DFT results

* zircon-type ScVO4 (I41/amd), at 2 GPa: DFT-HSE06 a-axis length 6.745 Å, unit-cell parameter c 6.080 Å, theoretical density 3.840 g/cm³, average nearest-neighbour interatomic distance 1.760 Å, shortest Sc nearest-neighbour distance 2.121 Å, largest Sc–ligand distance in the first coordination shell 2.352 Å [experiment: ScVO4 (I41/amd) at ambient pressure: a = 6.779, c = 6.132 Å (powder X-ray diffraction), density = 3600 kg/m³]
* InZnLu$_2$ (P4/mmm): DFT-r2SCAN a-axis length 3.533 Å, unit-cell parameter c 7.239 Å, theoretical density 9.746 g/cm³, average nearest-neighbour interatomic distance 3.045 Å, mean interatomic distance between lutetium and its 14 nearest neighbouring atoms 3.290 Å
* Al$_2$CuNiPt (Cm): DFT-r2SCAN a-axis length 7.034 Å, b lattice parameter 4.058 Å, unit-cell parameter c 5.034 Å, theoretical density 8.582 g/cm³, average nearest-neighbour interatomic distance 2.445 Å, mean interatomic distance between nickel and its 11 nearest neighbouring atoms 2.579 Å
* 4H-SnS2 (P63mc): r2SCAN+D3(BJ) a-axis length 3.658 Å, unit-cell parameter c 11.90 Å, theoretical density 4.403 g/cm³, average nearest-neighbour interatomic distance 2.568 Å, shortest S nearest-neighbour distance 2.568 Å, largest S–ligand distance in the first coordination shell 2.569 Å [experiment: a = 3.645 Å (4H); SnS2 (α): density = 4.5 g/cm³]
* ZnNi$_2$V (P4/mmm): DFT-r2SCAN a-axis length 2.564 Å, unit-cell parameter c 7.044 Å, theoretical density 8.380 g/cm³, average nearest-neighbour interatomic distance 2.524 Å
* ordered Cd$_{0.25}$Zn$_{0.75}$Se (P$\bar{4}$m2): DFT-HSE06 a-axis length 4.096 Å, unit-cell parameter c 11.69 Å, theoretical density 5.285 g/cm³, average nearest-neighbour interatomic distance 2.497 Å, shortest Se nearest-neighbour distance 2.476 Å, largest Se–ligand distance in the first coordination shell 2.635 Å
* L10 NiFe (P4/mmm): DFT-r2SCAN a-axis length 2.515 Å, unit-cell parameter c 3.526 Å, theoretical density 8.528 g/cm³, average nearest-neighbour interatomic distance 2.504 Å, shortest Ni nearest-neighbour distance 2.504 Å, largest Ni–ligand distance in the first coordination shell 2.515 Å [experiment: a = 2.533, c = 3.582 Å (tetrataenite, tetraauricupride type, primitive tetragonal cell, Z=1); NiFe (tetrataenite, P4/mmm): density = 8.275 g/cm³ (calculated from cell)]
* Ga$_2$La$_3$ (I4/mmm), +3% biaxial strain in the (001) plane: DFT-r2SCAN a-axis length 3.974 Å, unit-cell parameter c 18.04 Å, theoretical density 6.480 g/cm³, average nearest-neighbour interatomic distance 3.227 Å, shortest La nearest-neighbour distance 3.194 Å, ε$_{zz}$ (z normal to the (001) plane) -5.338 %
* Mg4Si3GeN8 (P1), +2.4% uniaxial strain along [010]: DFT-r2SCAN a-axis length 5.016 Å, b lattice parameter 5.455 Å, unit-cell parameter c 6.431 Å, theoretical density 3.456 g/cm³, average nearest-neighbour interatomic distance 1.834 Å, shortest Si nearest-neighbour distance 1.737 Å
* NaYSSe (Cmmm): DFT-r2SCAN a-axis length 9.198 Å, b lattice parameter 10.43 Å, unit-cell parameter c 3.998 Å, theoretical density 3.862 g/cm³, average nearest-neighbour interatomic distance 2.737 Å, mean interatomic distance between selenium and its 7 nearest neighbouring atoms 3.038 Å
* TiHf$_2$SiC$_4$ (P3m1), at 4 GPa: DFT-HSE06 a-axis length 3.380 Å, unit-cell parameter c 10.89 Å, theoretical density 7.409 g/cm³, average nearest-neighbour interatomic distance 2.005 Å, shortest C nearest-neighbour distance 1.892 Å, largest C–ligand distance in the first coordination shell 2.199 Å
* AgNaS (F$\bar{4}$3m): DFT-HSE06 a-axis length 6.301 Å, theoretical density 4.326 g/cm³, average nearest-neighbour interatomic distance 2.728 Å
* silicon phosphide (SiP) (P$\bar{3}$m1), +1% biaxial strain in the (0001) plane: r2SCAN+D3(BJ) a-axis length 3.555 Å, unit-cell parameter c 7.542 Å, theoretical density 2.376 g/cm³, average nearest-neighbour interatomic distance 2.268 Å, shortest P nearest-neighbour distance 2.268 Å, largest P–ligand distance in the first coordination shell 2.268 Å [experiment: unstrained SiP (Cmc21): density = 2.4 g/cm³ (powder)]
* MgLa2TiO6 (R-3): DFT-HSE06 a-axis length 5.579 Å, unit-cell parameter c 13.43 Å, theoretical density 6.139 g/cm³, average nearest-neighbour interatomic distance 2.047 Å
* PtIr$_2$Sc$_4$ (R$\bar{3}$m): DFT-r2SCAN a-axis length 4.537 Å, unit-cell parameter c 22.15 Å, theoretical density 9.580 g/cm³, average nearest-neighbour interatomic distance 2.743 Å
* Ga3Te2 (C2/m): DFT-r2SCAN a-axis length 7.111 Å, b lattice parameter 4.094 Å, unit-cell parameter c 8.862 Å, average nearest-neighbour interatomic distance 2.892 Å, mean interatomic distance between gallium and its 6 nearest neighbouring atoms 2.914 Å